Computed values

formula & space group & functional & bulk modulus (K) [GPa] & lab value \\
\hline
WPt$_6$Zn & #123 & r²SCAN & 259 & - \\
Ba$_9$Sr$_4$Ca$_2$ & #164 & r²SCAN & 10.1 & - \\
TiNbO$_4$ & #65 & r2SCAN+U & 208 & - \\
Ba$_2$Sc$_2$P$_2$O & #139 & r2SCAN+rVV10 & 26.3 & - \\
Ba$_2$Bi$_2$O$_5$ & #14 & r²SCAN & 43.5 & - \\
HfTiN & #156 & r²SCAN & 174 & - \\
La$_4$PtSi$_3$ & #25 & r²SCAN & 68.3 & - \\
baddeleyite-type TiO2 & P21/c & r²SCAN & 177 & bulk modulus 290 GPa (powder, high-pressure X-ray diffraction) \\
W$_4$Mo$_3$Cr & #123 & r²SCAN & 292 & - \\
Zr$_2$AgIn & #139 & r²SCAN & 91.3 & - \\
KNb$_{13}$O$_{33}$ & #12 & r²SCAN & 164 & - \\
La$_2$NbPt$_3$Si$_4$ & #115 & r²SCAN & 144 & - \\